Simulation summary

At the r²SCAN level, alpha′-Ag<sub>3</sub>In shows an average volume per atom of 18.4 A^3/atom. Experiment gives it a volume of 17.79 Å³/atom (diffraction).

According to SevenNet-0 (machine-learned potential), SrRhHgGa<sub>2</sub> (P4/mmm) has a lowest zone-centre optic mode frequency (negative when imaginary) of -63.82 1/cm.

At the WC level, Rb<sub>3</sub>KCd<sub>2</sub>Pb<sub>2</sub> (Pm) shows an average volume per atom of 40.1 A^3/atom.

At the PBEsol level, Mo<sub>4</sub>V<sub>5</sub>CrCo<sub>2</sub> (C2/m) shows a density of states within about 0.4 eV of the Fermi energy of 1.321 states/eV per atom, a Voigt–Reuss–Hill shear modulus of 80.97 GPa, a Hill Young's modulus E<sub>H</sub> of 219.1 GPa, a VRH Poisson's ratio of 0.353, a longitudinal acoustic velocity (polycrystalline average) of 6.451 km s⁻¹ and a transverse sound velocity v<sub>t</sub> of the polycrystalline aggregate of 3.076 km s⁻¹.

At the r²SCAN level, Au<sub>5</sub>ScS<sub>4</sub> (P-1) shows a formation energy from the elements of -0.50 eV atom⁻¹.

At the MACE-MPA-0 (machine-learned potential) level, Ba3Sb2P (P-62m) shows an elastic modulus C<sub>44</sub> of 19.26 GPa, a VRH Poisson's ratio of 0.280, a longitudinal acoustic velocity (polycrystalline average) of 3.338 km s⁻¹, a transverse sound velocity v<sub>t</sub> of the polycrystalline aggregate of 1.844 km s⁻¹ and a θ<sub>D</sub>^el of 179.0 K.

According to SevenNet-l3i5 (machine-learned potential), Mn<sub>4</sub>S<sub>3</sub>Se (P3m1) has a bulk modulus B of 66 GPa.

According to B1WC, In<sub>2</sub>GaAlSe<sub>4</sub> (I-4) has a computed bandgap of 2.07 eV.

At the PBEsol0 level, BaHfS<sub>4</sub> (C2/c) shows a computed bandgap of 3.48 eV.

At the SG4 level, La<sub>2</sub>InTe (Imma) (remark: doubtful: it includes the strain energy of another functional's geometry) shows an energy per atom referenced to the R-3m atomic arrangement of 10.25 meV atom⁻¹.

According to HISS, W<sub>2</sub>Pt<sub>4</sub>Ni<sub>3</sub> (C2/m) (uniaxially strained by -2.4% along [100]) has a computed bandgap of 0.00 eV.

According to r²SCAN, Co<sub>4</sub>Ni (Immm) ((100) in-plane biaxial strain of +0.8%) has a first-shell Co bond distance (max.) of 2.525 Å.

According to PET-OMat-S (machine-learned potential), ZrWCr<sub>4</sub> (Pmma) has a lowest zone-centre optic mode frequency (negative when imaginary) of 100.8 1/cm.

According to HSE06, Cd<sub>2</sub>Zn<sub>4</sub>STe<sub>2</sub>Se<sub>3</sub> (Cm) has a computed E<sub>g</sub> (direct) of 1.802 eV.

According to r²SCAN, Y<sub>5</sub>Cu<sub>4</sub>Ga (P4/mmm) (uniaxially strained by -1.2% along [001]) (remark: doubtful) has an energy difference ΔE with respect to the unstrained lattice of 0.979 meV atom⁻¹.

According to PET-OMAD-S (machine-learned potential), chalcopyrite AgGaS<sub>2</sub> (I-42d) has an average volume per atom of 21.0 A^3/atom. Experiment gives it a volume of 21.30 Å³/atom (diffraction).